DFT results

crystal, symmetry, system, method, remark, result, measured
In₂GaP₂Bi, "P3m1, trigonal", -, DFT (LDA), -, single-crystal elastic constant C33 115.0 GPa; single-crystal elastic constant C44 25.94 GPa; Poisson's ratio (Hill) 0.288; longitudinal acoustic velocity (polycrystalline average) 4.126 km s⁻¹; transverse elastic wave velocity in the polycrystal 2.251 km s⁻¹; Debye temperature Θ_D from the average sound velocity 250.3 K, -
ScInAlN₃, "P-3m1, trigonal", "ordering with P-3m1 symmetry, 17% of pairs unlike", DFT-PBEsol, -, single-crystal elastic constant C33 449.0 GPa; single-crystal elastic constant C44 121.4 GPa; highest Gamma-point phonon wavenumber of the calculated cell 691.8 cm-1; total energy with respect to the P-3m1 configuration with 33% unlike-atom pairs -8.396 meV atom⁻¹; Poisson's ratio (Hill) 0.239; longitudinal acoustic velocity (polycrystalline average) 8.130 km s⁻¹, -
ScAlN₂, "R-3m, rhombohedral", -, DFT-PBEsol, -, single-crystal elastic constant C33 510.8 GPa; single-crystal elastic constant C44 144.1 GPa, -
GaAl₃O₆, "R-3, rhombohedral", -, DFT (r2SCAN), -, single-crystal elastic constant C33 351.9 GPa; single-crystal elastic constant C44 92.18 GPa; Poisson's ratio (Hill) 0.243; longitudinal acoustic velocity (polycrystalline average) 9.221 km s⁻¹; transverse elastic wave velocity in the polycrystal 5.370 km s⁻¹; Debye temperature Θ_D from the average sound velocity 844.8 K, -
beta-InSe, P63/mmc, -, DFT (LDA), -, single-crystal elastic constant C33 36.70 GPa; single-crystal elastic constant C44 8.00 GPa; Poisson's ratio (Hill) 0.284, -
trigonal Te, -, -, DFT (r2SCAN), doubtful: it relaxed to a cell whose proportions differ from the given one's by over 8%, single-crystal elastic constant C33 60.48 GPa; single-crystal elastic constant C44 24.12 GPa; Poisson's ratio (Hill) 0.218; longitudinal acoustic velocity (polycrystalline average) 2.317 km s⁻¹; transverse elastic wave velocity in the polycrystal 1.391 km s⁻¹; Debye temperature Θ_D from the average sound velocity 138.6 K, "C33 = 72.2 GPa (trigonal, adiabatic), C44 = 31.3 GPa (single crystal, 295 K, sound velocity), Poisson's ratio = 0.33 (hexagonal), longitudinal speed of sound = 2610 m/s, or 2.61 km/s, transverse speed of sound = 1.41 km/s (polycrystal, 98% dense, ultrasonic pulse-echo), Debye temperature = 153 K (low-temperature value)"
AgBiO₂, "R-3m, rhombohedral", -, optB88-vdW, -, single-crystal elastic constant C33 180.5 GPa; single-crystal elastic constant C44 12.58 GPa; Poisson's ratio (Hill) 0.380, -
CdZnSe₂, "P3m1, trigonal", -, vdW-DF2, -, single-crystal elastic constant C33 78.10 GPa; single-crystal elastic constant C44 13.07 GPa; Poisson's ratio (Hill) 0.334; longitudinal acoustic velocity (polycrystalline average) 3.622 km s⁻¹; transverse elastic wave velocity in the polycrystal 1.809 km s⁻¹; Debye temperature Θ_D from the average sound velocity 195.5 K, -
TaNbMoP₃, "R3, rhombohedral", -, DFT-PBEsol, -, single-crystal elastic constant C33 438.4 GPa; single-crystal elastic constant C44 201.4 GPa; Poisson's ratio (Hill) 0.245; longitudinal acoustic velocity (polycrystalline average) 6.794 km s⁻¹; transverse elastic wave velocity in the polycrystal 3.948 km s⁻¹; Debye temperature Θ_D from the average sound velocity 528.3 K, -
CoBr₂, "P-3m1, trigonal", -, DFT (LDA), -, single-crystal elastic constant C33 37.91 GPa; single-crystal elastic constant C44 11.01 GPa; Poisson's ratio (Hill) 0.297, -
Nb₃S₄, "P6₃/m, hexagonal", -, DFT-PBEsol, -, single-crystal elastic constant C33 180.3 GPa; single-crystal elastic constant C44 72.93 GPa; Poisson's ratio (Hill) 0.274; longitudinal acoustic velocity (polycrystalline average) 5.866 km s⁻¹; transverse elastic wave velocity in the polycrystal 3.275 km s⁻¹; Debye temperature Θ_D from the average sound velocity 408.1 K, -
La2O3, P-4m2, -, DFT (r2SCAN), -, single-crystal elastic constant C33 163.1 GPa; single-crystal elastic constant C44 22.10 GPa; Poisson's ratio (Hill) 0.328; longitudinal acoustic velocity (polycrystalline average) 5.020 km s⁻¹; transverse elastic wave velocity in the polycrystal 2.538 km s⁻¹; Debye temperature Θ_D from the average sound velocity 319.6 K, La2O3 (P-3m1): Debye temperature = 433 K
NbW₂CN₂, "P-6m2, hexagonal", -, DFT-PBEsol, -, single-crystal elastic constant C33 859.9 GPa; single-crystal elastic constant C44 229.8 GPa; Poisson's ratio (Hill) 0.233; longitudinal acoustic velocity (polycrystalline average) 7.337 km s⁻¹; transverse elastic wave velocity in the polycrystal 4.330 km s⁻¹; Debye temperature Θ_D from the average sound velocity 656.1 K, -
CdCl₂, "R-3m, rhombohedral", -, rev-vdW-DF2, -, single-crystal elastic constant C33 24.14 GPa; single-crystal elastic constant C44 6.57 GPa; Poisson's ratio (Hill) 0.295, -
wurtzite GaN, -, -, DFT-PBE, -, single-crystal elastic constant C33 353.8 GPa; single-crystal elastic constant C44 89.24 GPa; Poisson's ratio (Hill) 0.245; Vickers hardness H_V from an empirical formula 15.77 GPa; longitudinal acoustic velocity (polycrystalline average) 7.238 km s⁻¹; transverse elastic wave velocity in the polycrystal 4.204 km s⁻¹, "C33 = 398 GPa (wurtzite), C44 = 105 GPa (single crystal, 300 K), Poisson's ratio = 0.183 (298 K), Vickers hardness = 15.1 GPa, longitudinal speed of sound = 8 km/s (wurtzite), transverse speed of sound = 4.44 km/s (from the single-crystal elastic constants)"
InAl₂P₃, "P3m1, trigonal", -, DFT-PBEsol, -, single-crystal elastic constant C33 152.1 GPa; single-crystal elastic constant C44 35.34 GPa; Poisson's ratio (Hill) 0.282; Vickers hardness H_V from an empirical formula 6.098 GPa; longitudinal acoustic velocity (polycrystalline average) 6.362 km s⁻¹; transverse elastic wave velocity in the polycrystal 3.504 km s⁻¹, -